Computed values

At the DFT (PBEsol) level, AsB$_2$In$_2$P$_3$ in Pmm2 (under biaxial strain of +0.75% in the (100) plane) shows a unit-cell parameter a of 3.540 Å, a unit cell dimension b of 7.313 Å, a c lattice constant of 5.641 Å, a density of 4.765 g/cc, an avg. NN distance r$_{NN}$ of 2.178 Å and a shortest In–neighbor distance in the first coordination shell of 2.487 Å.
At the Stillinger-Weber (force field) level, HgZnSTe in P3m1 shows a lowest zone-centre optic mode frequency (negative when imaginary) of 66.00 cm-1.
At the r2SCAN meta-GGA level, BrCoNiP in P3m1 (remark: doubtful: it includes the strain energy of another functional's geometry) shows an E$_{form}$ of -0.09 eV atom⁻¹.
According to PBE+D4, 4H-zinc sulphide (+1.6% (10$\bar{1}$0) biaxial strain, out-of-plane dimension fixed) has an electron effective mass m* of 0.17 m0. As measured, unstrained ZnS (hexagonal (C6v)) has an electron mass of 0.28 m_e (single crystal).
According to SevenNet-l3i5 (machine-learned potential), wurtzite Si$_{0.5}$Ge$_{0.5}$ in P6$_3$mc has a cell volume per atom of 21.9 Å3/atom.
At the r2SCAN meta-GGA level, intermetallic Fe$_6$PdNi in P4/mmm shows a magnetic moment of 2.31 μB/atom.
According to PBE+D3, Al$_3$As$_5$In$_3$P in P3m1 (remark: doubtful: it includes the strain energy of another functional's geometry) has an E$_{form}$ of -0.34 eV atom⁻¹.
At the HSE06@PBE level, GaAlN2 in P3m1 (+1.2% biaxial strain in the (0001) plane) shows a calculated minimum direct band gap of 3.758 eV.
According to PBE+D3(BJ), BInP$_2$ in P3m1 has an average DOS within approximately ±0.4 eV of the Fermi level of 0.381 states/eV per atom.
According to r2SCAN meta-GGA, Ge5Si9 in R3m (remark: doubtful: it includes the strain energy of another functional's geometry) has an E$_{form}$ of 0.02 eV atom⁻¹.
At the r2SCAN meta-GGA level, the niobium tungsten zirconium selenide NbW$_2$ZrSe$_8$ in P3m1 shows an average DOS within approximately ±0.4 eV of the Fermi level of 0.294 states/eV per atom.
At the PET-MAD-S 1.6 (machine-learned potential) level, Ti4Mo2CN in P-3m1 shows a lowest zone-centre optic mode frequency (negative when imaginary) of -48.18 cm-1.
According to DFT (PBEsol), a 2D form of copper indium telluride has a calculated E$_g$ of 0.60 eV.
At the vdW-DF-C09 level, Hg2SeTe in P3m1 shows an E$_{form}$ of -0.13 eV atom⁻¹.
At the PET-OMat-S (machine-learned potential) level, the niobium vanadium nitride Nb$_4$VN$_5$ in R$\bar{3}$m (remark: without LO-TO splitting) shows a highest Γ-point phonon frequency of 522 cm-1.
According to DFT (PBE), SnGeSi in Cm (+2.4% biaxial strain in the (100) plane) has a unit-cell parameter a of 15.48 Å, a unit cell dimension b of 4.266 Å, a c lattice constant of 10.32 Å, a density of 4.462 g/cc, an avg. NN distance r$_{NN}$ of 2.540 Å and a shortest Sn–neighbor distance in the first coordination shell of 2.601 Å.
According to MACE-MPA-0+D3(BJ) (machine-learned potential), the cerium zirconium oxide Ce$_3$ZrO$_8$ in C2/m has a bulk elastic modulus of 196 GPa.
According to DFT (PBEsol), the palladium indium germanide Pd$_2$InGe in Pmn2$_1$ has an E$_{form}$ of -0.50 eV atom⁻¹.
At the CHGNet 0.3.0 (machine-learned potential) level, As$_2$BaCdO$_7$ in P$\bar{1}$ (under biaxial strain of +1.5% in the (001) plane) shows an E$_{strained}$ − E$_{unstrained}$ of 1.634 meV atom⁻¹ and an avg. in-plane stress (+ = tension) of 1.054 GPa.
At the PET-OMAD-S (machine-learned potential) level, the hafnium tungsten zirconium silicide HfWZr$_2$Si$_4$ in Pm (ε_[010] = -3%, uniaxial) shows a cell volume per atom of 16.1 Å3/atom.
According to DFT-LDA, K4CdP2 in R-3m (+1% uniaxial strain along [0001]) has an E$_{strained}$ − E$_{unstrained}$ of 0.410 meV atom⁻¹ and a stress along the uniaxial loading direction (positive for tension) of 0.432 GPa.
At the SevenNet-l3i5 (machine-learned potential) level, antifluorite Be$_2$Si (under biaxial strain of -1% in the (001) plane) shows a cell volume per atom of 12.2 Å3/atom.
At the PBE+D3 level, ordered In$_{0.25}$Ga$_{0.75}$Se in P3m1 shows a hole conductivity effective mass (directional harmonic mean) of 0.178 m0.
At the DFT (PBEsol) level, intermetallic LiAg in Cmcm shows an E$_{form}$ of -0.13 eV atom⁻¹.
According to DFT (PBEsol), GaAlAsSb in P3m1 (at 1.5 GPa) has a ΔV/V$_0$ of -2.309 %.
According to DFT (PBE), intermetallic HfMo$_2$Cr in P2/m has an E$_{form}$ of 0.15 eV atom⁻¹.
At the r2SCAN meta-GGA level, the lithium niobium selenide Li$_2$NbSe$_2$ in P$\bar{4}$m2 shows an average DOS within approximately ±0.2 eV of the Fermi level of 0.685 states/eV per atom.
At the HSE06@PBE level, the indium gallium aluminum arsenide InGa$_3$Al$_2$As$_6$ in C2 shows a calculated E$_g$ of 1.18 eV.
At the DFT (PBE) level, wurtzite-derived zinc silicon nitride shows an electron effective mass m* of 0.33 m0.
At the DFT (PBEsol) level, intermetallic Mo$_3$Ga in Pm$\bar{3}$n (fixed Mn$_3$Ga cell) shows an average DOS within approximately ±0.2 eV of the Fermi level of 0.240 states/eV per atom.
According to DFT (PBE), PbHfO3 in I4/m has an electron effective mass m* of 0.40 m0.
At the DFT (PBE) level, anatase titanium dioxide shows a cell volume per atom of 11.7 Å3/atom. Experiment gives it a volume of 11.36 Å³/atom (diffraction).